Computed values

B5P3AsSb [#160] was studied in DFT-PBEsol, where its lowest optical phonon at the zone centre (negative if imaginary) equals 89.81 cm⁻¹.

Within EDIP (force field), SiC (carborundum) [#136] (+1.6% biaxial strain in the (001) plane) is found to have a volume of 11.5 Å³ per atom. In experiments on unstrained SiC (R3m), the volume is 10.33 Å³/atom (diffraction).

D022 VPd3 (-1% biaxial strain in the (001) plane) was studied in DFT-HSE06, where its energy relative to the unstrained cell equals 1.972 meV/atom.

Ba2Mg [#139] (on the lattice of Ba2Al) was studied in DFT-r2SCAN (remark: without LO-TO splitting), where its highest zone-center phonon equals 176 cm⁻¹.

Within r2SCAN+rVV10, Sc4S3 [#166] is found to have a formation energy of -1.92 eV per atom.

Ta4TiN5 [#187] was studied in r2SCAN+SOC, where its volume equals 10.6 Å³ per atom.

AgBO2 [C2/c] was studied in DFT-HSE06, where its calculated band gap equals 3.22 eV.

Within DFT (LDA), Na2LiTaS4 [#111] (remark: without LO-TO splitting) is found to have a highest zone-center phonon of 470 cm⁻¹.

Within PET-OMat-S+D3(BJ) (machine-learned potential), ordered LiAlS1.5Se0.5 [#5] is found to have a volume of 19.9 Å³ per atom.

Within RPA@r2SCAN, TiHfCN [#25] is found to have a formation energy of -0.80 eV per atom.

Sc2TaTi3Fe6 [I4mm] was studied in DFT-PBEsol, where its formation energy equals -0.35 eV per atom.

Within DFT-r2SCAN, ordered KCaAs0.5P0.5 [#115] is found to have a static dielectric constant of 9.6.